Relaxed structures from a DFT study of Re on Hf's site in HfZrO4 (Cmmm)

They can include metastable forms and reference structures, such as a clean host or a free molecule. Learned potentials proposed many of the starting structures, and made any amorphous part.

A periodic cell (Hf23O96ReZr24, charge +1, atomic moments summing to 1.9 μB), relaxed in r2SCAN with forces of up to 0.10 eV/Å left:
144
Lattice="-13.71 0 0 -6.855 -6.8707 9.7154 -6.855 6.8707 9.7154" pbc="T T T"
O -11.742 0 0
O -8.959 0 0
Hf -6.855 0 0
O -4.751 0 0
O -1.968 0 0
Re 0 0 0
Zr -10.273 -0.003 1.638
Zr -3.437 -0.003 1.638
O -15.783 0.01 3.232
Hf -13.71 -0.024 3.243
O -11.637 0.01 3.232
O -8.944 -0.002 3.23
Hf -6.855 0.006 3.236
O -4.766 -0.001 3.229
O -13.71 -1.322 4.844
O -13.71 1.313 4.842
Zr -6.855 -3.428 4.856
O -10.28 -2.111 4.858
O -3.431 -2.111 4.857
O -6.855 -1.319 4.854
Zr -17.131 0.002 4.871
Zr -10.29 0.001 4.871
O -6.855 1.327 4.86
O -10.273 2.113 4.862
O -3.436 2.113 4.862
Zr -13.71 3.428 4.854
Hf -17.138 -3.433 6.477
O -15.056 -3.436 6.477
O -12.364 -3.436 6.477
Hf -10.282 -3.433 6.477
O -8.198 -3.446 6.478
O -5.512 -3.446 6.478
O -15.789 -0.001 6.475
Hf -13.71 0.002 6.48
O -11.631 -0.001 6.475
O -8.937 0 6.474
Hf -6.855 -0.004 6.471
O -4.773 0.001 6.474
Hf -17.137 3.439 6.478
O -15.056 3.435 6.474
O -12.364 3.434 6.474
Hf -10.283 3.439 6.478
O -8.196 3.464 6.49
O -5.514 3.463 6.49
O -13.71 -5.553 8.097
O -6.855 -5.558 8.14
O -17.145 -4.761 8.1
O -10.274 -4.761 8.1
Zr -13.71 -3.433 8.097
Zr -6.855 -3.43 8.101
O -17.138 -2.112 8.094
O -10.283 -2.112 8.094
O -13.71 -1.321 8.093
O -6.855 -1.321 8.096
Zr -17.138 0.001 8.098
Zr -10.282 0.001 8.098
O -13.71 1.321 8.093
O -6.855 1.323 8.095
O -17.137 2.114 8.092
O -10.283 2.114 8.092
Zr -13.71 3.432 8.095
Zr -6.855 3.407 8.108
O -17.148 4.765 8.105
O -10.272 4.765 8.105
O -13.71 5.55 8.099
O -6.855 5.595 8.208
O -19.219 -3.422 9.717
Hf -17.137 -3.431 9.715
O -15.056 -3.434 9.716
O -12.365 -3.434 9.717
Hf -10.284 -3.432 9.715
O -8.201 -3.422 9.717
O -18.484 0 9.715
O -15.792 0 9.715
Hf -13.71 0 9.715
O -11.628 0 9.715
O -8.936 0 9.716
Hf -6.855 0 9.715
O -19.219 3.422 9.714
Hf -17.137 3.432 9.716
O -15.055 3.435 9.714
O -12.365 3.434 9.715
Hf -10.284 3.432 9.716
O -8.201 3.422 9.714
O -20.565 -5.595 11.223
O -13.71 -5.55 11.332
O -17.148 -4.765 11.326
O -10.272 -4.765 11.326
Zr -20.565 -3.407 11.323
Zr -13.71 -3.432 11.335
O -17.137 -2.114 11.339
O -10.283 -2.114 11.339
O -20.565 -1.323 11.336
O -13.71 -1.321 11.338
Zr -17.138 -0.001 11.332
Zr -10.282 0 11.333
O -20.565 1.321 11.335
O -13.71 1.321 11.338
O -17.137 2.112 11.337
O -10.282 2.112 11.337
Zr -20.565 3.43 11.33
Zr -13.71 3.433 11.334
O -17.146 4.761 11.331
O -10.275 4.761 11.331
O -20.565 5.558 11.291
O -13.71 5.553 11.334
O -21.906 -3.463 12.941
O -19.224 -3.464 12.941
Hf -17.137 -3.439 12.953
O -15.056 -3.434 12.957
O -12.364 -3.435 12.957
Hf -10.283 -3.439 12.953
O -22.647 -0.001 12.957
Hf -20.565 0.004 12.96
O -18.483 0 12.957
O -15.789 0.001 12.956
Hf -13.71 -0.002 12.951
O -11.631 0.001 12.956
O -21.908 3.446 12.952
O -19.222 3.446 12.953
Hf -17.138 3.433 12.954
O -15.056 3.436 12.954
O -12.364 3.436 12.954
Hf -10.282 3.433 12.954
Zr -13.71 -3.428 14.577
O -23.984 -2.113 14.568
O -17.147 -2.113 14.568
O -20.565 -1.327 14.571
O -13.71 -1.313 14.589
Zr -17.131 -0.001 14.56
Zr -10.29 -0.001 14.56
O -20.565 1.319 14.577
O -13.71 1.322 14.587
O -23.989 2.111 14.573
O -17.141 2.111 14.573
Zr -20.565 3.428 14.575
O -22.654 0.001 16.201
Hf -20.565 -0.006 16.195
O -18.476 0.002 16.201
O -15.783 -0.01 16.199
Hf -13.71 0.024 16.188
O -11.637 -0.01 16.199
Zr -23.983 0.003 17.793
Zr -17.147 0.003 17.793

A periodic cell (Hf23O96ReZr24, charge -1, atomic moments summing to 1.9 μB), relaxed in r2SCAN with forces of up to 0.12 eV/Å left:
144
Lattice="-13.71 0 0 -6.855 -6.8707 9.7154 -6.855 6.8707 9.7154" pbc="T T T"
O -11.653 0 0.001
O -8.945 0 0
Hf -6.855 0 0.001
O -4.766 0 0.001
O -2.057 0 -0.001
Re 0 0 0
Zr -10.301 0 1.613
Zr -3.407 0 1.613
O -15.797 0 3.237
Hf -13.71 0 3.17
O -11.623 0 3.237
O -8.938 0 3.235
Hf -6.855 0 3.242
O -4.772 0 3.234
Zr -13.71 -3.427 4.857
O -10.285 -2.112 4.855
O -3.426 -2.112 4.855
O -13.71 -1.325 4.854
O -6.855 -1.323 4.855
Zr -10.28 0 4.854
Zr -3.43 0 4.853
O -13.71 1.325 4.855
O -6.855 1.323 4.855
O -10.285 2.112 4.855
O -3.425 2.112 4.855
Zr -13.71 3.427 4.857
Hf -17.14 -3.433 6.477
O -15.058 -3.436 6.48
O -12.362 -3.436 6.48
Hf -10.28 -3.433 6.477
O -8.206 -3.419 6.469
O -5.504 -3.419 6.469
O -15.793 0 6.473
Hf -13.71 0 6.455
O -11.628 0 6.473
O -8.939 0 6.477
Hf -6.855 0 6.484
O -4.771 0 6.477
Hf -17.14 3.432 6.477
O -15.058 3.436 6.48
O -12.362 3.435 6.48
Hf -10.28 3.433 6.477
O -8.206 3.419 6.469
O -5.504 3.418 6.469
O -13.71 -5.547 8.099
O -6.854 -5.502 8.064
O -17.14 -4.753 8.096
O -10.281 -4.753 8.096
Zr -13.71 -3.431 8.096
Zr -6.855 -3.449 8.102
O -17.131 -2.11 8.095
O -10.29 -2.11 8.095
O -13.71 -1.322 8.094
O -6.855 -1.312 8.094
Zr -17.135 0 8.094
Zr -10.286 0 8.094
O -13.71 1.322 8.094
O -6.855 1.311 8.094
O -17.13 2.11 8.095
O -10.29 2.11 8.095
Zr -13.71 3.431 8.096
Zr -6.854 3.449 8.102
O -17.141 4.753 8.096
O -10.281 4.753 8.096
O -13.71 5.547 8.099
O -6.854 5.501 8.063
O -19.212 -3.407 9.716
Hf -17.141 -3.433 9.716
O -15.056 -3.432 9.716
O -12.364 -3.433 9.716
Hf -10.279 -3.433 9.716
O -8.208 -3.406 9.716
O -18.477 0 9.716
O -15.79 0 9.716
Hf -13.71 0 9.716
O -11.63 0 9.716
O -8.943 0 9.716
Hf -6.855 0 9.716
O -19.212 3.406 9.716
Hf -17.141 3.433 9.716
O -15.056 3.433 9.716
O -12.364 3.432 9.716
Hf -10.279 3.433 9.716
O -8.208 3.407 9.716
O -13.711 -5.547 11.333
O -17.14 -4.753 11.336
O -10.279 -4.753 11.336
Zr -20.565 -3.449 11.33
Zr -13.71 -3.431 11.336
O -17.13 -2.11 11.337
O -10.29 -2.11 11.337
O -20.565 -1.312 11.338
O -13.71 -1.322 11.338
Zr -17.135 0 11.338
Zr -10.285 0 11.338
O -20.565 1.311 11.338
O -13.71 1.322 11.338
O -17.13 2.11 11.337
O -10.289 2.11 11.337
Zr -20.565 3.449 11.329
Zr -13.71 3.431 11.336
O -17.14 4.753 11.336
O -10.279 4.753 11.335
O -13.71 5.547 11.333
O -20.566 -5.502 11.368
O -20.566 5.502 11.368
Hf -20.565 0 12.948
O -21.916 -3.419 12.963
O -19.214 -3.419 12.963
Hf -17.14 -3.433 12.955
O -15.058 -3.436 12.952
O -12.362 -3.436 12.951
Hf -10.28 -3.433 12.955
O -22.649 0 12.956
O -18.481 0 12.955
O -15.792 0 12.959
Hf -13.71 0 12.977
O -11.627 0 12.959
O -21.916 3.419 12.963
O -19.214 3.419 12.963
Hf -17.14 3.433 12.955
O -15.058 3.436 12.952
O -12.362 3.436 12.952
Hf -10.28 3.433 12.955
Zr -13.71 -3.427 14.575
O -17.135 -2.112 14.577
O -10.285 -2.112 14.577
O -20.565 -1.323 14.577
O -13.71 -1.325 14.577
Zr -23.99 0 14.578
Zr -17.14 0 14.578
O -20.565 1.323 14.577
O -13.71 1.325 14.577
O -17.135 2.112 14.577
O -10.284 2.112 14.577
Zr -13.71 3.427 14.575
O -22.648 0 16.198
Hf -20.565 0 16.19
O -18.482 0 16.196
O -15.797 0 16.195
O -11.623 0 16.195
Hf -13.711 0 16.262
Zr -24.013 0 17.819
Zr -17.119 0 17.819

A periodic cell (Hf23O96ReZr24, charge -3), relaxed in r2SCAN:
144
Lattice="-13.71 0 0 -6.855 -6.8707 9.7154 -6.855 6.8707 9.7154" pbc="T T T"
O -11.658 0.002 0.018
Hf -6.834 0 -0.001
O -4.774 0.001 0.048
Re -13.8 0.001 0.225
Zr -3.121 0.001 1.528
Zr -10.318 0 1.595
Hf -13.712 0 2.98
O -11.609 -0.002 3.23
O -8.913 0 3.231
Hf -6.803 0.001 3.221
O -4.734 0 3.171
O -15.745 0.001 3.334
Zr -13.705 -3.402 4.843
O -10.287 -2.115 4.839
O -3.431 -2.119 4.847
O -13.686 -1.345 4.837
O -6.826 -1.326 4.84
Zr -10.272 0 4.816
Zr -3.48 0.001 4.795
O -13.685 1.345 4.838
O -6.826 1.326 4.84
O -10.287 2.115 4.838
O -3.43 2.12 4.846
Zr -13.705 3.401 4.843
O -15.789 0 6.448
Hf -13.714 0 6.372
Hf -17.132 -3.436 6.468
O -15.054 -3.444 6.479
O -12.357 -3.434 6.471
Hf -10.275 -3.434 6.467
O -8.199 -3.421 6.462
O -5.499 -3.432 6.469
O -11.621 0 6.46
O -8.935 0 6.46
Hf -6.855 0 6.477
O -4.772 0 6.479
Hf -17.132 3.437 6.468
O -15.054 3.446 6.479
O -12.357 3.435 6.47
Hf -10.275 3.434 6.467
O -8.199 3.42 6.462
O -5.499 3.431 6.469
O -13.693 -5.544 8.095
O -6.862 -5.517 8.13
O -17.149 -4.745 8.09
O -10.321 -4.728 8.077
Zr -6.851 -3.483 8.107
Zr -13.697 -3.424 8.086
O -17.11 -2.109 8.079
O -10.282 -2.104 8.084
O -13.704 -1.325 8.078
O -6.859 -1.315 8.072
Zr -17.108 0 8.063
Zr -10.287 0 8.076
O -13.704 1.325 8.078
O -6.859 1.315 8.072
O -17.11 2.109 8.079
O -10.283 2.104 8.084
Zr -13.697 3.424 8.086
Zr -6.851 3.483 8.107
O -17.149 4.746 8.09
O -10.322 4.728 8.076
O -13.692 5.545 8.095
O -6.861 5.518 8.127
Hf -17.137 -3.432 9.706
O -15.05 -3.428 9.705
O -12.356 -3.43 9.719
Hf -10.267 -3.437 9.701
O -8.203 -3.367 9.703
O -19.197 -3.348 9.691
O -18.473 0.001 9.694
O -15.784 0 9.706
Hf -13.706 0 9.689
O -11.628 0 9.705
O -8.943 0 9.709
Hf -6.851 0 9.684
O -19.198 3.348 9.691
Hf -17.137 3.433 9.705
O -15.05 3.429 9.705
O -12.356 3.431 9.719
Hf -10.267 3.437 9.701
O -8.203 3.367 9.701
O -13.721 -5.538 11.327
O -10.192 -4.753 11.32
O -17.136 -4.738 11.332
Zr -20.544 -3.364 11.328
Zr -13.709 -3.425 11.331
O -17.117 -2.105 11.325
O -10.3 -2.109 11.327
O -20.565 -1.272 11.328
O -13.706 -1.32 11.331
Zr -17.143 0 11.324
Zr -10.283 0.001 11.335
O -20.566 1.272 11.329
O -13.707 1.32 11.331
O -17.117 2.106 11.325
O -10.3 2.11 11.328
Zr -20.546 3.363 11.328
Zr -13.71 3.426 11.331
O -17.136 4.738 11.33
O -10.192 4.754 11.319
O -13.721 5.539 11.327
O -20.469 -5.334 11.382
O -20.477 5.335 11.379
Hf -17.135 -3.425 12.948
O -12.354 -3.438 12.94
Hf -10.266 -3.435 12.942
O -18.483 0 12.942
O -15.79 0 12.938
Hf -17.136 3.427 12.948
O -12.354 3.438 12.94
Hf -10.267 3.437 12.941
O -21.915 -3.369 12.965
O -15.049 -3.424 12.952
O -19.198 -3.34 12.974
O -22.661 0 12.957
Hf -20.569 -0.001 12.964
Hf -13.713 0 12.99
O -11.634 0.001 12.953
O -19.198 3.343 12.973
O -21.915 3.371 12.966
O -15.049 3.424 12.953
Zr -13.699 -3.419 14.575
O -17.111 -2.114 14.573
O -10.293 -2.112 14.568
O -20.59 -1.32 14.578
O -13.714 -1.323 14.591
Zr -24.008 0.001 14.6
Zr -17.13 0.001 14.586
O -20.589 1.32 14.578
O -13.714 1.323 14.591
O -17.112 2.114 14.572
O -10.292 2.113 14.568
Zr -13.699 3.42 14.576
O -18.525 -0.001 16.119
O -22.675 0 16.202
Hf -20.601 0 16.177
O -15.814 0 16.182
O -11.655 0.001 16.194
Hf -13.756 0.001 16.331
Zr -17.237 0 17.831
Zr -24.072 0.001 17.858
O -15.777 -0.003 19.177
O -22.649 0 19.418

A periodic cell (Hf23O96ReZr24, charge -2, atomic moments summing to 1 μB), relaxed in r2SCAN:
144
Lattice="-13.71 0 0 -6.855 -6.8707 9.7154 -6.855 6.8707 9.7154" pbc="T T T"
O -11.654 0 0.03
O -4.777 0.001 0.045
Re -13.773 0 0.145
Zr -10.287 0 1.605
Zr -3.202 0 1.554
Hf -13.699 0 3.043
O -11.613 0 3.22
O -8.92 0 3.235
Hf -6.811 0 3.224
O -4.735 0 3.168
O -15.756 -0.002 3.294
Zr -13.709 -3.406 4.842
O -10.289 -2.114 4.842
O -3.432 -2.116 4.846
O -13.691 -1.332 4.828
O -6.832 -1.325 4.839
Zr -10.282 0 4.832
Zr -3.464 0 4.812
O -13.692 1.332 4.828
O -6.832 1.326 4.839
O -10.288 2.114 4.842
O -3.431 2.116 4.845
Zr -13.709 3.406 4.843
O -15.793 0 6.447
Hf -13.715 0 6.392
Hf -17.138 -3.436 6.468
O -15.058 -3.44 6.474
O -12.361 -3.434 6.467
Hf -10.279 -3.435 6.466
O -8.203 -3.426 6.466
O -5.504 -3.433 6.47
O -11.626 0 6.462
O -8.939 -0.001 6.46
Hf -6.856 0 6.475
O -4.772 0 6.471
Hf -17.138 3.436 6.468
O -15.058 3.441 6.474
O -12.361 3.435 6.467
Hf -10.279 3.435 6.466
O -8.203 3.426 6.466
O -5.504 3.432 6.47
O -13.699 -5.545 8.094
O -6.858 -5.52 8.121
O -17.153 -4.753 8.091
O -10.317 -4.744 8.081
Zr -6.853 -3.477 8.105
Zr -13.703 -3.425 8.084
O -17.121 -2.11 8.082
O -10.285 -2.108 8.084
O -13.708 -1.321 8.076
O -6.859 -1.317 8.076
Zr -17.119 0 8.068
Zr -10.287 0 8.079
O -13.709 1.321 8.076
O -6.859 1.318 8.076
O -17.121 2.11 8.082
O -10.285 2.108 8.084
Zr -13.703 3.425 8.085
Zr -6.853 3.477 8.105
O -10.317 4.744 8.082
O -17.153 4.753 8.091
O -13.698 5.546 8.094
O -6.857 5.52 8.12
O -19.206 -3.372 9.701
Hf -17.14 -3.433 9.706
O -15.054 -3.428 9.703
O -12.361 -3.431 9.715
Hf -10.274 -3.434 9.701
O -8.206 -3.385 9.703
O -18.476 0 9.695
O -15.79 0 9.706
Hf -13.711 0 9.695
O -11.629 0 9.706
O -8.945 0 9.707
Hf -6.854 0 9.689
O -19.206 3.371 9.701
Hf -17.14 3.433 9.706
O -15.054 3.429 9.703
O -12.361 3.431 9.715
Hf -10.274 3.434 9.701
O -8.206 3.385 9.703
O -13.727 -5.541 11.325
O -10.213 -4.759 11.317
O -17.134 -4.747 11.328
Zr -20.556 -3.387 11.325
Zr -13.713 -3.427 11.33
O -17.125 -2.108 11.324
O -10.299 -2.111 11.325
O -20.569 -1.288 11.328
O -13.711 -1.319 11.331
Zr -17.146 0 11.325
Zr -10.284 0 11.334
O -20.569 1.288 11.329
O -13.712 1.319 11.331
O -17.125 2.108 11.324
O -10.299 2.111 11.326
Zr -20.555 3.387 11.325
Zr -13.713 3.427 11.33
O -17.134 4.747 11.328
O -10.213 4.759 11.316
O -13.727 5.541 11.325
O -20.513 -5.39 11.382
O -20.512 5.39 11.383
Hf -17.139 -3.429 12.946
O -12.359 -3.437 12.94
Hf -10.274 -3.436 12.942
O -18.487 0 12.943
O -15.795 0 12.94
Hf -17.139 3.43 12.946
O -12.359 3.437 12.94
Hf -10.274 3.437 12.942
O -21.917 -3.388 12.958
O -19.206 -3.37 12.962
O -15.054 -3.425 12.951
O -22.661 0 12.956
Hf -20.572 0 12.957
Hf -13.716 0 12.984
O -11.636 0 12.95
O -21.917 3.39 12.957
O -19.206 3.37 12.962
O -15.054 3.426 12.951
Zr -13.705 -3.422 14.574
O -17.123 -2.113 14.569
O -10.293 -2.112 14.566
O -20.588 -1.323 14.577
O -13.72 -1.321 14.589
Zr -17.134 0 14.574
Zr -10.301 0 14.588
O -20.589 1.323 14.576
O -13.72 1.321 14.589
O -17.123 2.113 14.569
O -10.293 2.113 14.565
Zr -13.705 3.423 14.575
O -18.519 0 16.135
O -22.68 0 16.205
Hf -20.603 0 16.178
O -15.819 -0.001 16.189
O -11.657 0 16.192
Hf -13.76 0.001 16.305
Zr -24.076 0 17.839
Zr -17.233 0 17.818
O -15.79 0.002 19.224
O -22.659 0 19.411
Hf -20.557 0 19.428

A periodic cell (Hf23O96ReZr24, atomic moments summing to 2.9 μB), relaxed in r2SCAN with forces of up to 0.12 eV/Å left:
144
Lattice="-13.71 0 0 -6.855 -6.8707 9.7154 -6.855 6.8707 9.7154" pbc="T T T"
O -11.664 0 0
O -8.949 0 0
Hf -6.855 0 0
O -4.761 0 0
O -2.046 0 0
Re 0 0 0
Zr -10.295 0 1.618
Zr -3.414 0 1.619
O -15.788 0 3.238
Hf -13.71 0 3.216
O -11.632 0 3.238
O -8.939 0 3.233
Hf -6.855 0 3.237
O -4.771 0 3.233
O -13.71 -1.319 4.842
O -13.71 1.319 4.842
Zr -6.855 -3.436 4.861
O -10.281 -2.113 4.858
O -3.429 -2.113 4.858
O -6.855 -1.323 4.858
Zr -10.278 0 4.856
Zr -3.432 0 4.856
O -6.855 1.323 4.858
O -10.281 2.113 4.858
O -3.429 2.113 4.858
Zr -6.855 3.436 4.861
Hf -17.137 -3.436 6.477
O -15.055 -3.433 6.475
O -12.365 -3.433 6.475
Hf -10.283 -3.436 6.477
O -8.2 -3.445 6.48
O -5.509 -3.445 6.48
O -15.791 0 6.473
Hf -13.71 0 6.47
O -11.629 0 6.473
O -8.937 0 6.476
Hf -6.855 0 6.48
O -4.773 0 6.476
Hf -17.137 3.436 6.477
O -15.055 3.434 6.475
O -12.365 3.433 6.475
Hf -10.283 3.436 6.477
O -8.201 3.445 6.48
O -5.51 3.445 6.48
O -6.855 -5.557 8.131
O -13.71 -5.548 8.098
O -17.138 -4.758 8.096
O -10.282 -4.757 8.096
Zr -13.71 -3.434 8.095
Zr -6.855 -3.438 8.103
O -17.135 -2.112 8.095
O -10.285 -2.112 8.095
O -13.71 -1.321 8.092
O -6.855 -1.323 8.097
Zr -17.137 0 8.096
Zr -10.283 0 8.096
O -13.71 1.321 8.093
O -6.855 1.323 8.097
O -17.135 2.112 8.095
O -10.285 2.112 8.095
Zr -13.71 3.435 8.096
Zr -6.855 3.438 8.103
O -17.138 4.758 8.096
O -10.282 4.758 8.096
O -13.71 5.548 8.098
O -6.854 5.557 8.131
O -19.218 -3.426 9.716
Hf -17.137 -3.434 9.716
O -15.056 -3.434 9.715
O -12.364 -3.434 9.716
Hf -10.283 -3.434 9.716
O -8.202 -3.426 9.715
O -18.482 0 9.716
O -15.791 0 9.716
Hf -13.71 0 9.716
O -11.629 0 9.715
O -8.938 0 9.716
Hf -6.855 0 9.716
O -19.218 3.426 9.716
Hf -17.137 3.434 9.716
O -15.056 3.434 9.715
O -12.364 3.434 9.716
Hf -10.282 3.434 9.715
O -8.202 3.426 9.716
O -20.565 -5.557 11.3
O -13.71 -5.548 11.333
O -17.138 -4.757 11.335
O -10.282 -4.757 11.335
Zr -20.565 -3.438 11.328
Zr -13.71 -3.434 11.336
O -17.135 -2.112 11.336
O -10.285 -2.112 11.336
O -20.565 -1.324 11.334
O -13.71 -1.321 11.339
Zr -17.137 0 11.335
Zr -10.283 0 11.335
O -20.565 1.323 11.334
O -13.71 1.321 11.339
O -17.135 2.112 11.336
O -10.285 2.113 11.336
Zr -20.565 3.438 11.328
Zr -13.71 3.435 11.336
O -17.138 4.758 11.335
O -10.282 4.758 11.335
O -13.71 5.548 11.333
O -20.565 5.557 11.299
O -21.91 -3.444 12.951
O -19.219 -3.445 12.951
Hf -17.137 -3.436 12.954
O -15.055 -3.433 12.956
O -12.365 -3.434 12.957
Hf -10.283 -3.436 12.954
O -22.647 0 12.955
Hf -20.565 0 12.951
O -18.483 0 12.954
O -15.791 0 12.958
Hf -13.71 0 12.961
O -11.629 0 12.958
O -21.911 3.445 12.951
O -19.219 3.445 12.951
Hf -17.137 3.436 12.954
O -15.055 3.434 12.956
O -12.365 3.434 12.957
Hf -10.283 3.436 12.954
Zr -20.565 -3.436 14.57
O -23.991 -2.112 14.573
O -17.139 -2.113 14.573
O -20.565 -1.323 14.573
O -13.71 -1.319 14.589
Zr -23.988 0 14.575
Zr -17.142 0 14.575
O -20.565 1.323 14.573
O -13.71 1.319 14.589
O -23.991 2.113 14.573
O -17.139 2.113 14.573
Zr -20.565 3.436 14.57
O -22.649 0 16.198
Hf -20.565 0 16.194
O -18.481 0 16.198
O -15.788 0 16.193
Hf -13.71 0 16.216
O -11.632 0 16.193
Zr -24.006 0 17.812
Zr -17.125 0 17.813

A periodic cell (Hf23O96ReZr24, charge +2, atomic moments summing to 1 μB), relaxed in r2SCAN with forces of up to 0.11 eV/Å left:
144
Lattice="-13.71 0 0 -6.855 -6.8707 9.7154 -6.855 6.8707 9.7154" pbc="T T T"
O -11.814 0 0
O -8.971 0 0
Hf -6.855 0 0
O -4.74 0 0
O -1.896 0 0
Re 0 0.001 0
Zr -10.241 0 1.667
Zr -3.469 0 1.667
O -15.779 0 3.222
O -11.641 0 3.221
O -8.944 0 3.235
Hf -6.855 0 3.235
O -4.765 0.001 3.235
Hf -13.71 0 3.269
O -13.71 -1.314 4.842
O -13.71 1.314 4.842
Zr -6.855 -3.433 4.857
O -10.278 -2.11 4.863
O -3.433 -2.11 4.863
O -6.855 -1.322 4.856
Zr -17.119 0 4.884
Zr -10.301 0 4.884
O -6.855 1.322 4.856
O -10.278 2.111 4.863
O -3.432 2.111 4.863
Zr -6.855 3.433 4.857
O -8.194 -3.466 6.488
O -5.515 -3.466 6.488
Hf -17.138 -3.438 6.477
O -15.056 -3.438 6.476
O -12.364 -3.438 6.476
Hf -10.282 -3.438 6.477
O -15.788 0 6.481
Hf -13.71 0 6.493
O -11.632 0 6.481
O -8.938 0 6.473
Hf -6.855 0 6.463
O -4.771 0 6.473
Hf -17.138 3.438 6.477
O -15.056 3.439 6.476
O -12.364 3.438 6.476
Hf -10.282 3.438 6.477
O -8.195 3.467 6.488
O -5.515 3.467 6.488
O -13.71 -5.554 8.098
O -17.155 -4.772 8.108
O -10.265 -4.772 8.108
Zr -13.71 -3.432 8.098
Zr -6.855 -3.397 8.105
O -17.141 -2.115 8.091
O -10.28 -2.115 8.091
O -13.71 -1.321 8.094
O -6.855 -1.321 8.095
Zr -17.14 0 8.106
Zr -10.28 0 8.106
O -13.71 1.322 8.094
O -6.855 1.322 8.094
O -17.14 2.115 8.091
O -10.28 2.115 8.091
Zr -13.71 3.433 8.098
Zr -6.855 3.398 8.105
O -17.155 4.772 8.108
O -10.265 4.772 8.108
O -13.71 5.554 8.098
O -6.855 -5.597 8.208
O -6.855 5.598 8.208
O -19.221 -3.426 9.716
Hf -17.135 -3.426 9.716
O -15.057 -3.438 9.715
O -12.364 -3.438 9.716
Hf -10.285 -3.426 9.716
O -8.199 -3.426 9.716
O -18.49 0.001 9.715
O -15.792 0 9.716
Hf -13.71 0 9.716
O -11.628 0 9.715
O -8.931 0 9.716
Hf -6.855 0.001 9.715
O -19.221 3.426 9.716
Hf -17.135 3.427 9.716
O -15.057 3.439 9.716
O -12.364 3.438 9.716
Hf -10.285 3.427 9.716
O -8.199 3.427 9.715
O -20.565 -5.597 11.223
O -20.565 5.598 11.223
O -13.71 -5.554 11.333
O -17.155 -4.772 11.323
O -10.265 -4.771 11.323
Zr -20.565 -3.397 11.326
Zr -13.71 -3.432 11.333
O -17.141 -2.115 11.34
O -10.28 -2.115 11.34
O -20.565 -1.321 11.337
O -13.71 -1.321 11.337
Zr -17.14 0 11.325
Zr -10.28 0 11.325
O -20.565 1.322 11.337
O -13.71 1.322 11.337
O -17.14 2.115 11.34
O -10.28 2.115 11.34
Zr -20.565 3.398 11.326
Zr -13.71 3.433 11.333
O -17.155 4.772 11.324
O -10.265 4.772 11.323
O -13.71 5.554 11.333
O -21.905 -3.466 12.943
O -19.226 -3.467 12.943
O -15.788 0 12.95
Hf -13.71 0 12.939
O -11.632 0 12.95
O -21.905 3.467 12.943
O -19.226 3.467 12.943
Hf -17.138 -3.438 12.954
O -15.056 -3.438 12.955
O -12.364 -3.438 12.956
Hf -10.282 -3.438 12.954
O -22.649 0.001 12.959
Hf -20.565 0.001 12.969
O -18.482 0.001 12.958
Hf -17.138 3.438 12.954
O -15.056 3.438 12.955
O -12.364 3.438 12.955
Hf -10.282 3.438 12.954
Zr -17.119 0 14.547
Zr -10.301 0 14.548
Zr -20.565 -3.433 14.574
O -17.143 -2.11 14.568
O -10.278 -2.11 14.568
O -20.565 -1.322 14.575
O -13.71 -1.314 14.589
O -20.565 1.322 14.575
O -13.71 1.314 14.589
O -23.988 2.111 14.568
O -17.142 2.111 14.568
Zr -20.565 3.433 14.574
O -22.655 0 16.196
Hf -20.565 0 16.196
O -18.476 0 16.196
O -15.779 0 16.21
Hf -13.71 0 16.162
O -11.641 0.001 16.209
Zr -23.951 0 17.764
Zr -17.179 0 17.764

A periodic cell (Hf11O48ReZr12, charge -2, atomic moments summing to 1 μB), relaxed in r2SCAN with forces of up to 0.15 eV/Å left:
72
Lattice="6.855 -6.8707 0 -6.855 -6.8707 0 0 0 -9.7154" pbc="T T T"
O 1.358 -10.269 -9.714
O -4.742 -6.872 -9.693
O 4.744 -6.872 -9.711
O 1.358 -3.475 -9.714
O -0.005 -12.353 -8.064
Zr -0.001 -10.332 -8.102
O -3.428 -8.99 -8.091
O 3.435 -8.989 -8.091
O -0.001 -8.183 -8.093
Zr -3.442 -6.873 -8.107
Zr 3.457 -6.872 -8.108
O -0.001 -5.56 -8.093
O -3.428 -4.754 -8.091
O 3.434 -4.755 -8.091
Zr -0.001 -3.412 -8.103
O -0.006 -1.39 -8.064
Hf -6.851 -6.871 -6.561
O -1.355 -10.286 -6.465
O 1.358 -10.287 -6.467
O -4.767 -6.872 -6.482
O -2.083 -6.872 -6.463
Hf 0.003 -6.872 -6.475
O 2.09 -6.872 -6.47
O 4.771 -6.872 -6.48
O -1.355 -3.458 -6.465
O 1.358 -3.457 -6.467
Hf -3.427 -3.437 -6.476
Hf 3.428 -3.437 -6.477
O 0.001 -12.42 -4.859
Zr 0.001 -10.352 -4.859
O -3.444 -8.983 -4.858
O 3.446 -8.983 -4.858
O 0.001 -8.196 -4.858
Zr -3.425 -6.873 -4.856
Zr 3.428 -6.872 -4.857
O 0.001 -5.548 -4.858
O -3.444 -4.762 -4.858
O 3.446 -4.761 -4.858
Zr 0.001 -3.392 -4.859
O 0.001 -1.324 -4.86
O -1.357 -10.283 -3.252
O 1.357 -10.282 -3.253
O -1.357 -3.462 -3.252
O 1.357 -3.463 -3.254
O -4.771 -6.872 -3.239
O -2.091 -6.872 -3.237
Hf -0.002 -6.872 -3.241
O 2.088 -6.872 -3.245
O 4.77 -6.872 -3.235
Hf -3.426 -3.437 -3.239
Hf 3.429 -3.436 -3.239
Hf -0.002 -0.002 -3.15
O 0.007 -12.339 -1.664
O 0.007 -1.406 -1.665
Zr 0.003 -10.322 -1.616
O -3.438 -8.989 -1.623
O 3.434 -8.99 -1.624
O 0.003 -8.181 -1.622
Zr -3.473 -6.872 -1.603
Zr 3.459 -6.872 -1.605
O 0.003 -5.563 -1.623
O -3.438 -4.756 -1.623
O 3.435 -4.755 -1.624
Zr 0.003 -3.422 -1.616
O -1.357 -10.269 -0.002
O -2.086 -6.872 -0.006
Hf 0.001 -6.872 0
O 2.088 -6.872 0.001
O -1.356 -3.475 -0.002
Hf -3.427 -3.437 0.001
Hf 3.428 -3.437 0.001
Re 0.001 -0.001 -0.02
